First-principles data

formula; symmetry; system; functional; remark; calculated band gap [eV]; measured
Fe2GaV; Fm-3m; -; WC; -; 0.0; -
ordered Ga₀.₂₅Al₀.₇₅N; P-4m2, no. 115; biaxially strained by -1% in the (100) plane; GW (G0W0@r2SCAN); -; 4.7; Ga0.25Al0.75N (alloy, wurtzite, P63mc): band gap = 5.25 eV (film, 300 K, deep-UV photoluminescence)
akimotoite (magnesium metasilicate); R-3, no. 148; -; mBJ; -; 8.0; MgSiO3 (enstatite, Pbca): band gap = 8.8 eV (300 K, normal-incidence specular reflectance)
TlGa2Al3As6; P3m1; -; PBEsol; -; 0.0; -
BiSbSeTe₂; P2/m, no. 10; -0.75% axial strain in the [010] direction; HSE06+D3(BJ); -; 0.2; -
RbBrF6; R-3m; -; HSE06; -; 5.4; -
vanadium telluride (V₃Te₂); I4/mmm, no. 139; -; r2SCAN+rVV10; -; 0.0; -
intermetallic Mg₂NiCu; Fm-3m, no. 225; -; HSE06; -; 0.0; -
BiSbSTe₂; Cm, no. 8; under uniaxial strain of +2% in the [010] direction, other dimensions fixed; RS-DDH; -; 0.6; -
ZrHf₂SSe₅; P3m1, no. 156; under uniaxial strain of -1.5% in the [11-20] direction, other dimensions fixed; rVV10; -; 0.2; -
Sr₂AgAuCu₂Si₄; C222, no. 21; -; HSEsol; -; 0.0; -
rhodium aluminide (RhAl); P4/mmm, no. 123; -; MS0; -; 0.0; -
1T-platinum diselenide; -; under uniaxial strain of +1.5% in the [11-20] direction, other dimensions fixed; HSE06+D3(BJ); doubtful: it relaxed to a cell whose proportions differ from the given one's by over 8%; 0.0; PtSe2 (1T, P-3m1): band gap = 0.62 eV (film, bilayer, scanning tunneling spectroscopy)
Ga4AlBN6; R3; -; PBEsol; -; 2.7; -
magnesium vanadium nitride (Mg₂VN₃); C2/c, no. 15; -; HSE06; -; 1.4; -
ordered In₀.₆Al₀.₄N; Imm2, no. 44; -; PBEsol; -; 0.7; In0.6Al0.4N (alloy, P63mc): optical gap = 2.3 eV (film, 298 K, apparent gap, high residual carrier concentration, optical transmittance)
La2Rh2Ag; P2/m; +2.4% biaxial strain in the (001) plane, other dimensions held; HSE12s; -; 0.0; -
barium palladium hydride (BaPdH₆); R-3m, no. 166; at the lattice parameters of SrPdH₆; DD-r2SCANH; -; 3.4; -
Cu₂SiSe₃; Imm2, no. 44; at the lattice parameters of Cu₂SiS₃; LDA; -; 0.0; -
lithium zinc arsenide (LiZnAs); R-3m, no. 166; -; rVV10; -; 0.4; LiZnAs (F-43m): band gap = 1.51 eV (300 K, optical absorption edge)
intermetallic Nb₂Sn; Cmmm, no. 65; -; AM05; -; 0.0; -
Pd2Al; C2/m; -; HISS; -; 0.0; -
intermetallic Mg₄Pd₂GaAl; P-6m2, no. 187; -; r2SCAN; -; 0.0; -
zinc sulfide (ZnS); P3m1, no. 156; biaxially strained by +1.6% in the (0001) plane; evGW@r2SCAN; -; 3.8; unstrained ZnS (phase not stated): band gap = 3.68 eV (bulk, approximate value)